Simulation summary

1. SnSi₂Ge₃ [No. 156], at 3 GPa: DFT (PBEsol) lattice parameter a 3.990 Å, unit-cell edge length c 9.835 Å, mass per unit volume 4.811 g/cm^3, average nearest-neighbor distance ⟨d_NN⟩ 2.400 Å, minimum first-shell coordination distance d_min of Ge 2.352 Å, longest center-to-vertex distance in the Ge coordination polyhedron 2.601 Å
2. Ga₂In₃P₅ [No. 44]: MACE-MPA-0 (machine-learned potential) bulk modulus B_0 73 GPa
3. Ti₂HfMoC₄ [No. 12], +2.4% [010] uniaxial strain, lateral dimensions fixed: r2SCAN meta-GGA average nearest-neighbor distance ⟨d_NN⟩ 2.182 Å, minimum first-shell coordination distance d_min of Hf 2.248 Å, longest center-to-vertex distance in the Hf coordination polyhedron 2.268 Å
4. GdYN₂ [No. 187], at 15 GPa: HSEsol maximum site-projected spin moment 6.837 Bohr magnetons
5. Y₂Sc₂GaN₅ [No. 160], (0001) in-plane biaxial strain of -2%: DFT (PBEsol) lattice parameter a 3.197 Å, unit-cell edge length c 39.63 Å, mass per unit volume 5.787 g/cm^3, average nearest-neighbor distance ⟨d_NN⟩ 2.243 Å, minimum first-shell coordination distance d_min of N 2.173 Å, longest center-to-vertex distance in the N coordination polyhedron 2.356 Å
6. Pd₅AlI₂, freestanding sheet, uniaxial strain of +1.5% in the sheet plane, transverse to the shortest primitive vector, no Poisson relaxation: DFT (PBE) density of states within about 0.2 eV of the Fermi energy 0.332 states/eV per atom
7. NaMnO2 [P-1]: DFT (PBEsol) lattice parameter a 2.831 Å, b-axis length 3.177 Å, unit-cell edge length c 5.512 Å, mass per unit volume 4.270 g/cm^3, average nearest-neighbor distance ⟨d_NN⟩ 2.013 Å, minimum first-shell coordination distance d_min of Na 2.339 Å; vs experiment: NaMnO2 (β, Pmmn): density = 4.2 g/cm³
8. NaSi2N3 [Cmc21], +2.25% shear strain between [100] and [001]: HSE06@PBE computed lowest direct band-gap energy E_dir 5.797 eV
9. Ti [Fm-3m]: DFT (PBE) elastic stiffness c44 57.91 GPa, Poisson's ratio from the Hill-averaged bulk and shear moduli 0.346, aggregate compressional wave velocity V_P 5.835 km/s; vs experiment: Ti (P63/mmc): longitudinal speed of sound = 6260 m/s, or 6.26 km/s (293 K); Ti (hcp, P63/mmc): Poisson's ratio = 0.321
10. ZnPbO₂ [No. 99], under uniaxial strain of +1% in the [100] direction: optB88-vdW strain energy -0.125 meV/atom, uniaxial stress (+ tensile, − compressive) -0.188 GPa
11. GaNbS2Se2, sheet: HSE06@PBE (remark: doubtful) electron affinity 4.88 eV
12. ScAlN₂ [No. 123], (001) in-plane biaxial strain of -1%: WC volume per atom 9.8 Å³/atom
13. InGa₂N₃ [No. 44]: PET-OMat-S (machine-learned potential) bulk modulus B_0 147 GPa
14. Li₄MnF₈ [No. 3]: r2SCAN meta-GGA magnetization M 0.23 μ_B/atom
15. In₂GaSb₂Bi [No. 8]: PET-MAD-S 1.6 (machine-learned potential) G_VRH 22.30 GPa, Young's modulus E in the Hill approximation 56.48 GPa, Poisson's ratio from the Hill-averaged bulk and shear moduli 0.266, aggregate compressional wave velocity V_P 3.379 km/s, transverse wave speed c_T in a polycrystalline solid 1.907 km/s, θ_D^el 195.1 K
16. Cr8Mn15B6 [Fm-3m]: DFT (PBE) lattice parameter a 10.54 Å
17. ZrSnTe4, sheet, -1% biaxial strain in its plane: revPBE computed E_gap 0.00 eV
18. CuMn₂InTe₄ [No. 121]: DFT (PBE) conduction-band effective mass 0.69 m0
19. rhombohedral BiFeO3 [R3c], +3% biaxial strain in the (0001) plane: PBE+U maximum site-projected spin moment 3.826 Bohr magnetons; vs experiment: BiFeO3 (R3c): ordered moment = 3.9 μB (for Fe, give or take 0.2, including the spin that spreads onto neighbouring oxygen, at 5 K, by inelastic neutron scattering, on a single crystal)
20. Pd₃Ge [No. 225], at 15 GPa: DFT (PBEsol) volume per atom 13.6 Å³/atom
21. RuNiAl₂ [No. 123], (110) in-plane biaxial strain of +2%: DFT (PBEsol) lattice parameter a 2.984 Å, unit-cell edge length c 5.790 Å, mass per unit volume 6.890 g/cm^3, average nearest-neighbor distance ⟨d_NN⟩ 2.531 Å, minimum first-shell coordination distance d_min of Ni 2.531 Å, longest center-to-vertex distance in the Ni coordination polyhedron 2.984 Å
22. SrZnNF [P4/nmm]: SevenNet-0+D3(BJ) (machine-learned potential) elastic stiffness c44 18.58 GPa, Poisson's ratio from the Hill-averaged bulk and shear moduli 0.315, aggregate compressional wave velocity V_P 4.452 km/s, transverse wave speed c_T in a polycrystalline solid 2.315 km/s, θ_D^el 319.8 K
23. hexagonal-diamond Ge [P63/mmc], at 4.5 GPa: GFN1-xTB (tight binding) (remark: without LO-TO splitting) highest phonon wavenumber at q = 0 (without LO–TO splitting) 256 cm⁻¹; vs experiment: Ge (4-layer polytype, P63/mmc) at ambient pressure: highest zone-centre phonon = 299 cm⁻¹ (powder, Raman)
24. YAlO₃ [No. 74], (001) in-plane biaxial strain of +1%: DFT (PBE) (remark: doubtful) hole effective mass m_h* harmonically averaged over directions 1.054 m0